Calculated properties

Q: What does r2SCAN give for the Au-Zn-In compound Au₆ZnIn (space group P4/mmm) (remark: metallic, and in good metals electrons carry most of the heat)?
A: The bulk over shear modulus is 12.8, the longitudinal sound speed is 3.04 km/s, the transverse sound speed is 0.81 km/s, the mean sound speed is 0.92 km/s, the Debye temperature is 106 K and the minimum lattice thermal conductivity is 0.38 W/(m K).

Q: What does r2SCAN give for the Ti-Ir-Ga compound TiIr₄Ga₃ (space group Pmma)?
A: The colour CIELAB (L*) is 75, the colour CIELAB (a*) is 4, the colour CIELAB (b*) is 3 and the colour CIELAB (C*) is 5.

Q: What does HSE06 give for orthorhombic BiFeO₃?
A: The sizes of the largest moments within atomic spheres (Fe) is 4.00 μB.
In experiments on BiFeO3 (R3c), the ordered moment is 3.8 μB (for Fe, approximate).

Q: What does r²SCAN+U give for the strontium iron oxide Sr₄Fe₃O₁₀ (space group I4/mmm)?
A: The interband ε2 (3 eV) is 7.8 and the interband ε2 (5 eV) is 1.1.

Q: What does r²SCAN shifted to the HSE06 gap give for CuAlO(AsO4) (space group P21/c)?
A: The refractive index at 589 nm (at 38° from c) is 1.64, the refractive index at 589 nm (at 49° from a) is 1.72 and the refractive index at 589 nm (along b) is 1.75.
When it is measured, the refractive index is 1.722 (at 589 nm, greatest principal value).

Q: What does r²SCAN+U+rVV10 give for KLiCrCl6 (space group C2)?
A: The electron mass (along b) is 4.8 m_e, the electron mass (at 13° from a) is 9.2 m_e and the electron mass (at 13° from the normal to the ab plane) is 12 m_e.

Task: estimate the r2SCAN result for the strontium platinum hydride Sr₂PtH₆ (space group Cmce).
Answer: mean Bader basin volume (Sr) 18.1 Å³, mean Bader basin volume (Pt) 23.0 Å³ and mean Bader basin volume (H) 8.2 Å³

Q: What does r2SCAN give for the barium neptunium vanadium oxide Ba₃Np₂VO₉ (space group P3̄m1)?
A: The nearest neighbours (V–O) is 2.00 Å, the nearest neighbours (Np–O) is 2.18 Å and the nearest neighbours (Ba–O) is 2.97 Å.

Q: What does r²SCAN+rVV10 give for the nickel gallium telluride Ni₅GaTe₂ (space group I4/mmm)?
A: The mean Bader basin volume (Ni) is 11.7 Å³, the mean Bader basin volume (Ga) is 11.1 Å³ and the mean Bader basin volume (Te) is 29.8 Å³.

Task: estimate the r²SCAN shifted to the HSE06 gap result for Rb4RhO4 (space group I4/m).
Answer: refractive index at 589 nm (across c) 2.20 and refractive index at 589 nm (along c) 1.76

Task: estimate the r²SCAN + SOC result for Sr₃In₂(PO₄)₄ (space group P2₁/c).
Answer: valence spin splitting 0.00 meV, valence spin splitting coefficient α 0.00 eV Å, conduction spin splitting 0.00 meV and conduction spin splitting coefficient α 0.00 eV Å

Task: estimate the r2SCAN result for Sc8CAs3S3 (space group R-3m).
Answer: interband ε2 (3 eV) 8.9 and interband ε2 (5 eV) 6.5

Task: estimate the r2SCAN result for CuRhVS4 (space group Imma).
Answer: electrons per atom (filled shells, Cu 3d) 9.6, band centre from the Fermi level (filled shells, Cu 3d) -2.46 eV, electrons per atom (filled shells, Rh 4d) 7.8, band centre from the Fermi level (filled shells, Rh 4d) -2.73 eV, electrons per atom (filled shells, V 3d) 3.7 and band centre from the Fermi level (filled shells, V 3d) -2.21 eV

Task: estimate the r2SCAN result for AcSiBO₅ (space group P3₁21).
Answer: energy of formation -3.27 eV per atom

Task: estimate the r²SCAN+rVV10 result for ZrTiBi4 (space group I422).
Answer: mean interband ε2 from 800 to 2500 nm 41

Task: estimate the r2SCAN result for the sodium neptunium zirconium sulfide Na₃Np₃ZrS₈ (space group R3̄m).
Answer: site moments (Np) 3.62 μB and site moments (Zr) 0.08 μB

Q: What does r²SCAN+rVV10 give for the manganese scandium indium selenide MnScInSe₃ (space group Cmcm)?
A: The field gradient Vzz (Mn) is -4.48 ×10²¹ V/m², the field gradient's asymmetry (Mn) is 0.02, the quadrupole coupling size (Mn) is 35.7 MHz, the highest NQR line (Mn) is 10.7 MHz, the field gradient Vzz (Sc) is 2.14 ×10²¹ V/m² and the field gradient's asymmetry (Sc) is 0.05.

Q: What does HSE06 give for Sc₄O₄Se₃ (space group Amm2)?
A: The computed least direct gap is 1.37 eV and the computed band gap with spin-orbit coupling is 1.34 eV.

Task: estimate the r²SCAN+rVV10 shifted to the HSE06 gap result for C₁₀H₈Cl₂Cu₂N₂ (space group P1̄).
Answer: computed onset above band gap 0.60 eV, onset of direct absorption at 10 per μm 3.19 eV, direct absorption at 589 nm 0.00 per μm and efficiency of an ideal solar cell 0.5 μm thick by direct absorption 5.6 %

Task: estimate the r2SCAN result for Ca₅N₂S₂ (space group C2/m).
Answer: r2SCAN gap without the coupling 1.85 eV

Task: estimate the HSE06 result for CsBa2MoF8 (space group P2/m).
Answer: computed band gap 4.55 eV

Q: What does r2SCAN give for CoIn₂IO₈ (space group Cmmm)?
A: The hole mass (along a) is 0.81 m_e, the hole mass (along c) is 17 m_e and the hole mass (along b) is 33 m_e.

Task: estimate the r2SCAN result for the Ag-Au-In compound AgAu₃In (space group P2₁/m).
Answer: field gradient Vzz (Ag) 1.53 ×10²¹ V/m², field gradient's asymmetry (Ag) 0.33, field gradient Vzz (In) -3.33 ×10²¹ V/m², field gradient's asymmetry (In) 0.78, quadrupole coupling size (In) 62.2 MHz and highest NQR line (In) 9.84 MHz

Task: estimate the r2SCAN result for NiSc6Se5 (space group C2/m).
Answer: field gradient Vzz (Ni) -0.88 ×10²¹ V/m², field gradient's asymmetry (Ni) 0.59, quadrupole coupling size (Ni) 3.43 MHz and highest NQR line (Ni) 1.82 MHz

Task: estimate the r²SCAN+rVV10 result for SrSbS₂F (space group P1̄).
Answer: electrons per atom (filled shells, F 2p) 5.8 and band centre from the valence band top (filled shells, F 2p) -3.96 eV

Task: estimate the r2SCAN result for RbK₂GdTa₂O₈ (space group P3̄m1).
Answer: volume 18.2 Å³ per atom

Q: What does r²SCAN+rVV10 give for the cesium rubidium iodide Cs₄RbI₅ (space group I4/mmm)?
A: The nearest neighbours (Rb–I) is 3.69 Å and the nearest neighbours (Cs–I) is 3.77 Å.

Task: estimate the r2SCAN result for the magnesium silver antimonide MgAg₁₄Sb (space group Amm2).
Answer: states at Fermi level with spin-orbit coupling 0.25 per eV per atom

Q: What does r2SCAN give for the Pt-Ag compound Pt₇Ag (space group Fm3̄m)?
A: The states at the Fermi level per eV per atom of its element (Pt 5d) is 1.34 and the states at the Fermi level per eV per atom of its element (Ag 4d) is 0.067.

Q: What does HSE06 give for the barium silver plutonium oxide Ba₂AgPuO₆ (space group I4/m)?
A: The computed least direct gap is 2.21 eV.

Q: What does r2SCAN give for the Mn-Pt-Al compound MnPt₆Al (space group P4/mmm)?
A: The resistivity times mean free path along worst axis is 8.64 ×10⁻¹⁶ Ω m² and the spin polarisation of current is 17 %.

Task: estimate the r2SCAN result for the titanium rhodium antimonide Ti₅RhSb₂ (space group I4/mcm).
Answer: volume 17.9 Å³ per atom
In the lab, it shows a volume of 18.26 Å³/atom (diffraction).